Simulation summary

According to r2SCAN+D3(BJ), C10H10O2S2 [C2/c, No. 15] ((010) in-plane biaxial strain of -1.5%) has a volume of 10.1 Å³ per atom. When unstrained C10H10O2S2 (C2/c) is measured, the volume is 10.54 Å³/atom (153 K, diffraction). According to vdW-DF3-opt1, MgPd3 [Pmmn, No. 59] (at 12 GPa) has a DOS within ~0.2 eV of EF of 0.710 states/eV per atom. According to HSE06, BaAg2SiSe2Te2 [Fmm2, No. 42] (ε_[001] = +2%, uniaxial) has a computed Eg^dir of 1.536 eV, an E(ε) − E(0) of 0.738 meV atom⁻¹ and an axial stress under uniaxial loading (tensile positive) of 0.409 GPa. At the HSE06 level, LaYSbBi [R3m, No. 160] shows a DOS within ~0.2 eV of EF of 0.097 states/eV per atom. At the r2SCAN+rVV10 level, a free-standing 2D crystal of PdNb2S6 shows a DOS within ~0.2 eV of EF of 0.139 states/eV per atom. At the r2SCAN+D3(BJ) level, C6H14N4O4Te2 [P-1] (remark: without LO-TO splitting) shows a highest Γ-point phonon frequency of 3547 cm-1. At the PBEsol level, NaBa4Ta3O12 [Im-3m, No. 229] (shear strain of +1.5% between the [110] and [001] directions) (remark: doubtful) shows a reciprocal of the direction-averaged inverse hole effective mass of 3.242 mₑ. At the B1WC level, Mg3CrO6 [R3, No. 146] (with the lattice vectors of Mg3MoO6) shows a computed band gap of 2.20 eV. At the DD-r2SCANH level, 21H-SiC ((0001) in-plane biaxial strain of -1%) shows a computed band gap of 2.83 eV. Measurements on unstrained SiC (6H, P63mc) find a band gap of 2.9 eV. At the PBEsol level, TiPt2Al [P4/mmm] (remark: without LO-TO splitting) shows a highest Γ-point phonon frequency of 345 cm-1. According to HSE06, Mg2La3Sn [Cmmm, No. 65] (remark: doubtful: it includes the strain energy of another functional's geometry) has a formation energy per atom of -0.44 eV/atom. According to r2SCAN+rVV10, CoAsO4 [Pnc2] (remark: doubtful: two programs disagree under rev-vdW-DF2) has a me* of 1.22 mₑ.